Calculated properties

Within r2SCAN+rVV10, NH₄MoCl₄ (C2, no. 5) is found to have a cell volume per atom of 15.8 Å³ per atom.

Within hybrid DFT (HSE06), BiCaK (P4/nmm, no. 129) is found to have a cell volume per atom of 41.1 Å³ per atom.

Within DFT (r2SCAN), LiLa2AsO6 (C2/m) is found to have a cell volume per atom of 11.4 Å³ per atom.

RbRuIF5 (P21/m) was studied in r2SCAN+rVV10, where its cell volume per atom equals 17.8 Å³ per atom.

SiPN₃ (P2₁, no. 4) was studied in r2SCAN+rVV10, where its cell volume per atom equals 11.1 Å³ per atom.

Within DFT (r2SCAN), Al2SiO2N2 (P21/m) is found to have a cell volume per atom of 11.0 Å³ per atom.

Within DFT (r2SCAN), AlSrGeH (P3m1, no. 156) is found to have a cell volume per atom of 19.4 Å³ per atom.

Cu₃Zr₄ (R-3m, no. 166) was studied in DFT (r2SCAN), where its cell volume per atom equals 18.2 Å³ per atom.

Pd₂PrSi₂ (I4/mmm, no. 139) was studied in DFT (PBE), where its cell volume per atom equals 18.1 Å³ per atom.

Na4PdS3 (Immm) was studied in optB86b-vdW, where its cell volume per atom equals 20.3 Å³ per atom.

Measurements on NbCl4 (C2/m) find a volume of 24.57 Å³/atom (diffraction). Within DFT (PBE), NbCl₄ (niobium tetrachloride) (Immm, no. 71) is found to have a cell volume per atom of 31.7 Å³ per atom.

Within DFT (r2SCAN), Zn₂Pd (P6₂22, no. 180) is found to have a cell volume per atom of 14.0 Å³ per atom.

MnRbN (P4/nmm, no. 129) was studied in r2SCAN+rVV10, where its cell volume per atom equals 22.9 Å³ per atom.

β-UNiO₄ was studied in r2SCAN+U, where its cell volume per atom equals 12.1 Å³ per atom.

Within DFT (r2SCAN), AlNiSi (F-43m, no. 216) is found to have a cell volume per atom of 13.7 Å³ per atom.

In the lab, KSbP2S6 (P21) shows a volume of 24.63 Å³/atom (293 K, diffraction). KSbP₂S₆ (P2₁, no. 4) was studied in DFT (PBE), where its cell volume per atom equals 27.0 Å³ per atom.

Within DFT (PBE), RhTi₆Sb (Pm-3, no. 200) is found to have a cell volume per atom of 16.8 Å³ per atom.

In the lab, Al3Na4Si3O12Cl (P-43n) shows a volume of 15.27 Å³/atom (331 K, diffraction). Al₃Na₄Si₃O₁₂Cl (P-43n, no. 218) was studied in DFT (r2SCAN), where its cell volume per atom equals 15.2 Å³ per atom.

Within PBE+U, MnCrO₄H₂ (Cc, no. 9) is found to have a cell volume per atom of 8.4 Å³ per atom.

VRbO₂ (P2₁2₁2₁, no. 19) was studied in r2SCAN+U, where its cell volume per atom equals 17.0 Å³ per atom.

K₂CoC₂O₆ (C2/m, no. 12) was studied in r2SCAN+rVV10, where its cell volume per atom equals 11.7 Å³ per atom.

Cl₂·2H₂O (Cm, no. 8) was studied in r2SCAN+D4, where its cell volume per atom equals 15.0 Å³ per atom.

Ga₃Ni₄Hf (P4/mmm, no. 123) was studied in DFT (r2SCAN), where its cell volume per atom equals 12.9 Å³ per atom.

Measurements on HfO2 (P21/c) find a volume of 11.53 Å³/atom (diffraction). Within DFT (r2SCAN), HfO2 (R-3) is found to have a cell volume per atom of 20.6 Å³ per atom.

In₂BaLiCl₅ (P-42m, no. 111) was studied in r2SCANh, where its cell volume per atom equals 33.2 Å³ per atom.

In experiments on CaSc2O4 (Pnma), the volume is 12.20 Å³/atom (diffraction). Within r2SCAN+U, CaSc₂O₄ (calcium scandate) (Fd-3m, no. 227) is found to have a cell volume per atom of 13.3 Å³ per atom.

Within DFT (PBE), half-Heusler yttrium platinum bismuthide is found to have a cell volume per atom of 25.6 Å³ per atom.

PdCsFrBr₄ (Pmmm, no. 47) was studied in r2SCAN+rVV10, where its cell volume per atom equals 41.8 Å³ per atom.

In the lab, ZnGd (Pm-3m) shows a volume of 23.68 Å³/atom (diffraction). CsCl-type ZnGd was studied in DFT (r2SCAN), where its cell volume per atom equals 23.0 Å³ per atom.

InMnK₃Cl₆ (R-3m, no. 166) was studied in r2SCAN+U+rVV10, where its cell volume per atom equals 31.1 Å³ per atom.

HfCu₂Se₃ (C2/m, no. 12) was studied in r2SCANh, where its cell volume per atom equals 20.9 Å³ per atom.

Within DFT (PBE), Y4Sc2O9 (C2/m) is found to have a cell volume per atom of 13.1 Å³ per atom.